Calculated properties

| formula | symmetry | system | theory | remark | result | experiment |
|---|---|---|---|---|---|---|
| NbW2MoS8 | Pmm2 | +1% biaxial strain in the (010) plane | GFN1-xTB (tight binding) | - | DOS near EF (about ±0.4 eV) 0.303 states/eV per atom; E_strained − E_unstrained 2.224 meV per atom; mean in-plane stress σ∥ (positive = tensile) 1.867 GPa | - |
| MgAl2S2Se2 | I41md | +2.4% biaxial strain in the (001) plane | PBEsol | - | V/N 20.6 A^3/atom | - |
| Cs2CdSe2O6 | R-3m | - | PBE | - | effective mass of electrons 0.64 mₑ | - |
| L12 Ni3Mn | - | - | PBEsol | - | magnetic moment per atom 1.19 μB/atom | saturation moment per atom = 1.1 μB (Cu3Au(L1_2) type, ordered, extrapolated to 0 K, highest reported value) |
| indium(II) sulfide | P6_3/mmc | at the lattice parameters of InSe | LDA | - | elastic modulus C13 2.59 GPa; elastic modulus C33 2.08 GPa; elastic modulus C44 5.12 GPa | - |
| ordered In0.5Al0.5P0.5Sb0.5 | Pmm2 | -1% (001) biaxial strain | PBE | - | maximum first-shell bond length around antimony 2.783 Å; lattice strain Δd/d0 of the (001) planes 0.990 % | - |
| TiTa3C4 | Pmmm | - | LDA | doubtful: the k-mesh, or the interpolation on it, may be too coarse | D(EF) 0.367 states/eV per atom | - |
| KNaMgF4 | I4mm | - | PBEsol | - | V/N 13.7 A^3/atom | - |
| PbSiN2 | P3m1 | +1% biaxial strain in the (0001) plane, other dimensions held | HSE06@PBE | - | theoretical smallest direct gap 1.981 eV | - |
| trizinc diarsenide | Pn-3m | under 6 GPa | LAK | - | V/N 19.5 A^3/atom | Zn3As2 (Pn-3m) at ambient pressure: volume = 19.61 Å³/atom (diffraction) |
| ordered HfSn0.5Si0.5O4 | P-1 | +0.5% (010) biaxial strain | PBEsol | - | unit cell dimension a 4.715 Å; lattice parameter b 5.497 Å; lattice constant c 5.569 Å; mass per unit volume 7.842 g/cm^3; avg. NN distance rNN 1.911 Å; smallest first-neighbour distance of oxygen 1.811 Å | - |
| La2Bi | I4/mmm | - | MACE-MPA-0 (machine-learned potential) | - | V/N 34.4 A^3/atom | - |
| Ti3WCo8 | R3m | - | r2SCAN | doubtful: it includes the strain energy of another functional's geometry | enthalpy of formation -0.05 eV/atom | - |
| NbMoCSi | P3m1 | - | LDA | - | enthalpy of formation -0.26 eV/atom | - |
| Ta3CN2 | Amm2 | +2.25% uniaxial strain along [010] | PBE | - | DOS near EF (about ±0.4 eV) 0.229 states/eV per atom; E_strained − E_unstrained 7.275 meV per atom; uniaxial stress (+ tensile, − compressive) 8.860 GPa | - |
| ilmenite-type MgSnO3 | R-3 | - | SevenNet-0 (machine-learned potential) | - | enthalpy of formation -2.12 eV/atom | - |